First-principles data

With r²SCAN, we obtain for CsPS3 (Immm, orthorhombic) an E_f of -0.8 eV atom⁻¹.
Calculations on B4Be2Ti5 (Immm, orthorhombic) with r²SCAN yield a volume of 11 Å³/atom.
Calculations on pyrite-type RhTe2 with GGA-PBE yield a bulk modulus B_0 of 97 GPa.
Calculations on AgCaLuTe3 (R3m, rhombohedral) with r²SCAN yield a ΔE vs. competing phases of 35 meV atom⁻¹.
With HSE, we obtain for As2Sn2Sr (R-3m, rhombohedral) a theoretical lowest direct bandgap of 0.05 eV and a theoretical density of 5.64 g/cm^3.
Calculations on O12Sc4Zr3 (P-1, triclinic) with r²SCAN yield a theoretical density of 4.81 g/cm^3, a ΔE vs. competing phases of 21 meV atom⁻¹ and a cohesive energy of 7.32 eV atom⁻¹.
With r2SCAN+rVV10, we obtain for Se2Te (C2/m, monoclinic) a net magnetization of 0.0 μB per atom.
With r²SCAN, we obtain for CrMnO4Zn (C2221, orthorhombic) a theoretical density of 5.36 g/cm^3 and a cohesive energy of 4.91 eV atom⁻¹. Experiment gives CrMnO4Zn (I41/amd) a density of 5180 kg/m³.
With r2SCAN, calibrated, we obtain for ordered Na0.75Li1.25FeO3 (C2, monoclinic) (element: Fe) a ⁵⁷Fe isomer shift of 0.10 mm/s.
Calculations on B2HfNi2Re (P6222, hexagonal) with r²SCAN yield a volume of 11 Å³/atom.
Calculations on alpha-CaCr2O4 with r2SCAN+U yield a highest magnetic moment on any atom of 2.43 μ_B, a magnetic polarization J of 0.00 T and an energetic preference for ferromagnetism over the lowest-lying alternative ordering of -42 meV per magnetic atom. Experiment gives CaCr2O4 (Pnma) an ordered moment of 2.88 μB (for Cr, 1.5 K, neutron powder diffraction).
With r2SCAN+rVV10, we obtain for LiNSr (P42/mmc, tetragonal) a net magnetization of 0.0 μB per atom.
Calculations on Nb3NiS6 (P6322, hexagonal) with r²SCAN yield an E_f of -1.2 eV atom⁻¹.
Calculations on Fe4HfSi2 (P42/mnm, tetragonal) with GGA-PBE yield a volume of 13 Å³/atom.
With r2SCAN+U, we obtain for Gd2CrO4 (Cmce) an E_f of -3.2 eV atom⁻¹.
With GGA-PBE, we obtain for FeMn4P3 (P6322, hexagonal) a theoretical density of 6.87 g/cm^3, a ΔE vs. competing phases of 135 meV atom⁻¹, a cohesive energy of 4.30 eV atom⁻¹ and a D(E_F) of 0.78 per eV per atom.